Simulation summary

Calculations on TiNbZn2 intermetallic (P4/mmm, tetragonal) with PET-OMAD-S (machine-learned potential) yield a modulus of rigidity (Hill average) of 50.71 GPa, a modulus of elasticity (Hill average) of 135.0 GPa, a C11 of 175.6 GPa, a C12 of 101.7 GPa, a C13 of 119.0 GPa and a C33 of 173.6 GPa. Calculations on La2SeSHF (P-6m2, hexagonal) (2 + 2 superlattice) with SevenNet-l3i5 (machine-learned potential) yield a modulus of rigidity (Hill average) of 37.33 GPa, a modulus of elasticity (Hill average) of 96.14 GPa, a C11 of 149.0 GPa, a C12 of 76.11 GPa, a C13 of 38.10 GPa and a C33 of 102.5 GPa. Calculations on CuHg2InTe4 (Cm) with r²SCAN yield a modulus of rigidity (Hill average) of 16.45 GPa, a modulus of elasticity (Hill average) of 43.67 GPa, a Poisson's ratio (Voigt–Reuss–Hill average) of 0.328, a vL (polycrystal) of 3.049 km s⁻¹, a shear sound speed (polycrystalline) of 1.544 km s⁻¹ and a θD from the mean sound velocity of 161.0 K. With SevenNet-l3i5 (machine-learned potential), we obtain for calcium aluminum oxide (Ca2Al2O5) (Fmmm, orthorhombic) a modulus of rigidity (Hill average) of 65.28 GPa, a modulus of elasticity (Hill average) of 167.0 GPa, a Poisson's ratio (Voigt–Reuss–Hill average) of 0.279, a vL (polycrystal) of 7.954 km s⁻¹, a shear sound speed (polycrystalline) of 4.402 km s⁻¹ and a θD from the mean sound velocity of 642.7 K. With MACE-MPA-0 (machine-learned potential), we obtain for yttrium scandium germanide (YScGe2) (Amm2, orthorhombic) a modulus of rigidity (Hill average) of 56.46 GPa, a modulus of elasticity (Hill average) of 137.3 GPa, a Poisson's ratio (Voigt–Reuss–Hill average) of 0.216, a vL (polycrystal) of 5.350 km s⁻¹, a shear sound speed (polycrystalline) of 3.220 km s⁻¹ and a θD from the mean sound velocity of 382.6 K. With PBEsol, we obtain for LiAgSO4 (I-4, tetragonal) a modulus of rigidity (Hill average) of 11.62 GPa, a modulus of elasticity (Hill average) of 32.23 GPa, a C11 of 63.43 GPa, a C12 of 35.75 GPa and a C13 of 43.24 GPa. With SevenNet-0 (machine-learned potential), we obtain for magnesium lutetium niobium oxide (Mg2LuNbO6) (R3, rhombohedral) a modulus of rigidity (Hill average) of 70.02 GPa, a modulus of elasticity (Hill average) of 181.4 GPa, a C11 of 250.4 GPa, a C12 of 113.3 GPa, a C13 of 95.27 GPa and a C33 of 223.8 GPa. Calculations on LaYO2 (R-3m) with SevenNet-0+D3(BJ) (machine-learned potential) yield a modulus of rigidity (Hill average) of 26.55 GPa, a modulus of elasticity (Hill average) of 73.52 GPa, a C11 of 150.0 GPa, a C12 of 78.33 GPa, a C13 of 78.80 GPa and a C33 of 188.3 GPa. With PBEsol, we obtain for Hg3S2Te (R3m, rhombohedral) a modulus of rigidity (Hill average) of 13.30 GPa, a modulus of elasticity (Hill average) of 36.72 GPa, a C11 of 69.60 GPa, a C12 of 43.46 GPa, a C13 of 37.42 GPa and a C33 of 84.62 GPa. With PBEsol, we obtain for HgCd3SSe3 (Cm, monoclinic) a modulus of rigidity (Hill average) of 15.59 GPa, a modulus of elasticity (Hill average) of 42.67 GPa, a highest zone-center phonon frequency of the computed cell of 262.1 cm^-1, a Poisson's ratio (Voigt–Reuss–Hill average) of 0.368, a vL (polycrystal) of 3.495 km s⁻¹ and a shear sound speed (polycrystalline) of 1.597 km s⁻¹. With PET-OMat-S (machine-learned potential), we obtain for magnesium tantalum fluoride (MgTaF6) (Fm-3m, cubic) a modulus of rigidity (Hill average) of 23.92 GPa, a modulus of elasticity (Hill average) of 64.93 GPa, a C11 of 182.1 GPa, a C12 of 22.54 GPa, a C44 of 7.35 GPa and a Poisson's ratio (Voigt–Reuss–Hill average) of 0.357. With PET-OMAD-S (machine-learned potential), we obtain for scandium indium gallium nitride (Sc2In2GaN5) (R-3m, rhombohedral) a modulus of rigidity (Hill average) of 89.79 GPa, a modulus of elasticity (Hill average) of 232.9 GPa, a C11 of 353.2 GPa, a C12 of 137.4 GPa, a C13 of 94.84 GPa and a C33 of 359.9 GPa. Calculations on La2GeSi (Amm2) with PET-OMAD-S (machine-learned potential) yield a modulus of rigidity (Hill average) of 22.32 GPa, a modulus of elasticity (Hill average) of 60.24 GPa, a Poisson's ratio (Voigt–Reuss–Hill average) of 0.350, a vL (polycrystal) of 3.972 km s⁻¹, a shear sound speed (polycrystalline) of 1.909 km s⁻¹ and a θD from the mean sound velocity of 216.6 K. With MACE-MPA-0 (machine-learned potential), we obtain for magnesium aluminum tin oxide (MgAl2SnO6) (R3, rhombohedral) a modulus of rigidity (Hill average) of 94.90 GPa, a modulus of elasticity (Hill average) of 241.7 GPa, a C11 of 336.2 GPa, a C12 of 136.8 GPa, a C13 of 87.46 GPa and a C33 of 311.3 GPa. With SevenNet-l3i5 (machine-learned potential), we obtain for Ti4V2C3 (P31m) (remark: doubtful: the cell is unstable against strain in DFT) a modulus of rigidity (Hill average) of 79.10 GPa, a modulus of elasticity (Hill average) of 206.1 GPa, a C11 of 307.8 GPa, a C12 of 104.5 GPa, a C13 of 112.8 GPa and a C33 of 290.2 GPa. Calculations on Sc2B3N5 (Imm2, orthorhombic) with MACE-MPA-0 (machine-learned potential) yield a modulus of rigidity (Hill average) of 150.0 GPa, a modulus of elasticity (Hill average) of 370.6 GPa, a Poisson's ratio (Voigt–Reuss–Hill average) of 0.235, a vL (polycrystal) of 10.63 km s⁻¹, a shear sound speed (polycrystalline) of 6.255 km s⁻¹ and a θD from the mean sound velocity of 1018 K. With PET-OMat-S (machine-learned potential), we obtain for NbV2Al3 intermetallic (C2/m, monoclinic) a modulus of rigidity (Hill average) of 55.12 GPa, a modulus of elasticity (Hill average) of 146.5 GPa, a highest zone-center phonon frequency of the computed cell of 357.4 cm^-1, an energy of mixing ΔE_mix (reference states: VAl and NbAl, both in space group Cmmm) of 6.926 meV per atom, a Poisson's ratio (Voigt–Reuss–Hill average) of 0.329 and a vL (polycrystal) of 6.561 km s⁻¹. With SevenNet-l3i5 (machine-learned potential), we obtain for LaAgSeTe (R-3m, rhombohedral) a modulus of rigidity (Hill average) of 7.22 GPa, a modulus of elasticity (Hill average) of 20.55 GPa, a C11 of 61.28 GPa, a C12 of 42.28 GPa, a C13 of 36.02 GPa and a C33 of 54.91 GPa. With PET-MAD-S 1.6 (machine-learned potential), we obtain for FrKBr2 (R-3m) a modulus of rigidity (Hill average) of 7.74 GPa, a modulus of elasticity (Hill average) of 19.10 GPa, a C11 of 21.69 GPa, a C12 of 5.87 GPa, a C13 of 7.63 GPa and a C33 of 22.09 GPa. When Bi2Te3 (R-3m) is measured, the shear modulus is 18 GPa (polycrystal, 300 K, resonant ultrasound) and the Young's modulus is 47 GPa (polycrystal, 300 K, resonant ultrasound). With PBEsol, we obtain for bismuth telluride (Bi2Te3) (R-3c, rhombohedral) a modulus of rigidity (Hill average) of 7.70 GPa, a modulus of elasticity (Hill average) of 21.73 GPa, a C11 of 50.96 GPa, a C12 of 36.91 GPa and a C13 of 36.54 GPa. Calculations on Ta3Nb3Pt2 intermetallic (R32, rhombohedral) with PBEsol yield a modulus of rigidity (Hill average) of 97.08 GPa, a modulus of elasticity (Hill average) of 255.7 GPa, a C11 of 355.7 GPa, a C12 of 158.1 GPa, a C13 of 185.0 GPa and a C33 of 325.9 GPa. With GFN1-xTB (tight binding), we obtain for In5P2As3 (Cm, monoclinic) a modulus of rigidity (Hill average) of 17.84 GPa, a modulus of elasticity (Hill average) of 48.57 GPa, a Poisson's ratio (Voigt–Reuss–Hill average) of 0.361, an empirically estimated Vickers hardness of 2.694 GPa, a vL (polycrystal) of 3.970 km s⁻¹ and a shear sound speed (polycrystalline) of 1.849 km s⁻¹. Calculations on lithium magnesium antimonide (LiMgSb) (P63mc, hexagonal) with PET-OMat-S (machine-learned potential) yield a modulus of rigidity (Hill average) of 16.40 GPa, a modulus of elasticity (Hill average) of 41.61 GPa, a C11 of 65.54 GPa, a C12 of 28.31 GPa, a C13 of 13.68 GPa and a C33 of 40.30 GPa. With PET-OMat-S (machine-learned potential), we obtain for Mn4TlAl intermetallic (Cmmm, orthorhombic) a modulus of rigidity (Hill average) of 71.69 GPa, a modulus of elasticity (Hill average) of 187.8 GPa, a Poisson's ratio (Voigt–Reuss–Hill average) of 0.310, a vL (polycrystal) of 5.284 km s⁻¹, a shear sound speed (polycrystalline) of 2.772 km s⁻¹ and a θD from the mean sound velocity of 388.8 K.